DFT results

Zr7C2N5 in No. 2, neutral hydrogen interstitial, 28-atom cell, chemical potentials of the pure elements by GGA-PBEsol => ΔEf 1.15 eV
ZrTaV4 in No. 216 by HSE06 => density of electronic states g(E) within roughly 0.4 eV on either side of the Fermi level 1.232 states/eV per atom
corundum-type V2O3 in R-3c, Mg substituting for V, 25% Mg by AM05 => density of electronic states g(E) within roughly 0.4 eV on either side of the Fermi level 0.622 states/eV per atom, spin polarization P close to the Fermi level 85.28 %, total spin moment per cell 4.975 μ_B, maximum local spin moment 1.615 μ_B
NbNi in P4/mmm, (110) surface, 5.7 Å film by r²SCAN => surface energy σ 2.35 J/m^2
AuCu7Sn8 in No. 10, substitutional indium on the tin site (site 3 of 3), substitution level 1/16 by PBEsol+D3(BJ) => density of electronic states g(E) within roughly 0.4 eV on either side of the Fermi level 0.330 states/eV per atom
Co2GaGe in No. 225, neutral germanium-on-cobalt antisite, 32-atom cell, chemical potentials of the pure elements by r2SCAN+rVV10 (remark: doubtful) => ΔEf 3.29 eV
Y9AgPd5Cu3 in No. 8, widely separated impurity pair by PET-OMAD-S (machine-learned potential) (remark: doubtful: the cells may differ in a second way, such as a distortion that only some of them made, so their differences needn't come from the stated change) => pair interaction energy E_int (negative values indicate attraction) 0.071 eV
In6P2AsSb3 in No. 25, substitutional lead on the indium site (site 6 of 6), substitution level 1/12 by HSE06 => substitution energy 1.28 eV
CrTi2NbN4 in P2/m, Hf substituting for Nb, 1 in 4 by HSE06 => density of electronic states g(E) within roughly 0.4 eV on either side of the Fermi level 0.200 states/eV per atom, spin polarization P close to the Fermi level -34.84 %, total spin moment per cell 8.973 μ_B, maximum local spin moment 2.450 μ_B
Cd5Se3Te2 in R3m, (010) surface, 8.8 Å film by AM05 => E_vac − E_VBM 5.41 eV
niobium oxide dibromide in No. 5, nanosheet, 1-layer by LDA => conduction band minimum below the vacuum level 4.80 eV
Y2ZrZn3 in No. 164, neutral zirconium-on-zinc antisite (8-fold site), 36-atom cell, chemical potentials of the pure elements by r²SCAN => ΔEf 1.77 eV
La3TiAlS7 in No. 173, substitutional selenium on the sulfur site (site 3 of 3), substitution level 1/14 by HSE06 => total spin moment per cell 4 μ_B, maximum local spin moment 1.463 μ_B
Ta4Mo, (100) film, about 11 Å thick ({210} on the underlying cubic axes) by GGA-PBEsol => theoretical energy band gap 0.00 eV
SrNbO3 in Pnma by HISS => density of electronic states g(E) within roughly 0.4 eV on either side of the Fermi level 0.238 states/eV per atom
YPd2Ge2 in No. 139, (100) slab, film 6.3 angstroms in thickness by GGA-PBEsol => surface energy σ 1.50 J/m^2
GaAl3P3As in Cm, neutral Cu interstitial, 32-atom cell by WC => theoretical largest spacing between adjacent energy levels near the Fermi level 1.244 eV, theoretical energy gap between occupied and unoccupied states 0.000 eV
InGaPSb in No. 25, (100) slab, film 10.5 angstroms in thickness by r²SCAN => E_vac − E_VBM 4.62 eV
LaMn2Al2C in No. 123, neutral interstitial aluminum, 24-atom cell, chemical potentials of the pure elements by r2SCAN+rVV10 (remark: doubtful) => ΔEf 1.53 eV
ZrTiV2N4 in No. 160 by GGA-PBEsol => density of electronic states g(E) within roughly 0.4 eV on either side of the Fermi level 0.593 states/eV per atom
Nb2W2Ge3Si5 in No. 25, neutral niobium-on-tungsten antisite (next to 6 Ge and 4 Si), 24-atom host supercell by GGA-PBEsol => density of electronic states g(E) within roughly 0.4 eV on either side of the Fermi level 0.272 states/eV per atom
In6N5As in No. 156, neutral nitrogen vacancy (site 2 of 5), 36-atom cell, chemical potentials of the pure elements by GGA-PBEsol => ΔEf 1.75 eV
V2Co3 in No. 11 by AM05 => density of electronic states g(E) within roughly 0.4 eV on either side of the Fermi level 1.281 states/eV per atom
β1-Cu3Al in Fm-3m, Ru substituting for Al, 1 in 8 by HSE06 (remark: doubtful: it includes the strain energy of another functional's geometry) => substitution energy 2.31 eV
IrGe4 in No. 152, substitutional palladium on the germanium site (site 1 of 3), substitution level 1/24 by GGA-PBEsol => density of electronic states g(E) within roughly 0.4 eV on either side of the Fermi level 0.311 states/eV per atom
Mg2Sc3Pd4 in No. 164 by r2SCAN+SOC => theoretical energy band gap 0.00 eV
ScIrBi in No. 216, neutral scandium-on-iridium antisite, 24-atom host supercell by r²SCAN => average outward relaxation of the first-neighbor shell around the defect 0.176 Å, largest displacement of a host atom 0.316 Å
Cd3ZnTe4 in Pmc21, neutral Cu interstitial, 32-atom cell, from the pure elements by r2SCAN+SOC (remark: doubtful: it includes the strain energy of another functional's geometry) => ΔEf 2.01 eV
Zr3Ir2PdAl3, (10-10) film, about 12 Å thick (on the ordered crystal's own axes), with Ti for the outermost Zr by HSE06 => work function 4.26 eV
Mo5Se9Te in No. 8 by r2SCAN+D3(BJ) => theoretical direct band gap 1.506 eV [experimental value: MoSe1.8Te0.2 (alloy, P63/mmc): optical gap 1.49 eV (1 layer, photoluminescence peak)]
TaNb4Ru5 in P4/m, (110) surface, 10.1 Å film by HSE06 => work function 4.00 eV
AuBi2F12 in No. 2 by rVV10 => bulk modulus B 34 GPa